CuIn3Sb2Te2 in P-4m2 (-3% [100] uniaxial strain) was studied in HSE, where its calculated bandgap equals 0.45 eV. Within HSE, Pd3PtAg2S6 in P-3m1 (at 4 GPa) is found to have a volume change of -5.840 %. Within GGA-PBEsol, Sc2In2S in R-3m (-1% [11-20] uniaxial strain) is found to have an average volume per atom of 21.7 Å^3/atom. Zr4PdAu in I422 (in the Zr4PdCu lattice) was studied in EAM (force field) (remark: without LO-TO splitting), where its highest Γ-point phonon frequency equals 251 1/cm. Experiment gives CuInS2 (I-42d) a volume of 21.22 Å³/atom (diffraction). Within r²SCAN, roquesite (CuInS2) is found to have an average volume per atom of 21.2 Å^3/atom. Within r²SCAN, Ga5N4P in Imm2 is found to have a lowest ω_opt(Γ) (< 0 if imaginary) of 107.7 1/cm. ZrSiGe2O8 in Immm (at a pressure of 5 GPa) was studied in GGA-PBEsol (remark: without LO-TO splitting), where its highest Γ-point phonon frequency equals 891 1/cm. Within PBEsol+SOC, ScIrCu6 in Fm-3m is found to have a density of states within about 0.2 eV of the Fermi energy of 0.466 states/eV per atom. Within GGA-PBEsol, LaNiZnGe in R3m is found to have a product of resistivity and electron mean free path, averaged over directions of 13.84 10⁻¹⁶ Ω m², an ab-plane ρ × λ of 12.92 10⁻¹⁶ Ω m², a c-axis resistivity scaling figure of merit (ρ_0λ) of 16.13 10⁻¹⁶ Ω m², a ν (Hill average) of 0.331, a polycrystalline longitudinal sound velocity of 4.278 km/s and a polycrystalline transverse sound velocity of 2.152 km/s. Within PET-OMat-S (machine-learned potential), YRu2P2 in I4/mmm is found to have an average volume per atom of 15.7 Å^3/atom. BaPtWO6 in P312 was studied in PET-OMAD-S (machine-learned potential), where its average volume per atom equals 15.2 Å^3/atom. Ta2WAl in P4/mmm was studied in GGA-PBEsol, where its intrinsic resistivity at 300 K equals 24.3 μΩ-cm. Within HSE, NbVPd2 in P4/mmm is found to have a calculated bandgap of 0.00 eV. Within HISS, MgRh2NiC in P4/mmm (biaxially strained by -2.4% in the (110) plane, cell otherwise fixed) is found to have a density of states within about 0.2 eV of the Fermi energy of 0.069 states/eV per atom, an energy difference ΔE with respect to the unstrained lattice of 23.55 meV/atom and a ⟨σ_∥⟩ (tension positive) of -13.91 GPa. Within PET-MAD-S 1.6 (machine-learned potential), BeZnSe2 in Pmc21 is found to have a formation energy of -0.89 eV/atom. Within r²SCAN, BaNiCuSi in P63mc is found to have an average volume per atom of 20.4 Å^3/atom.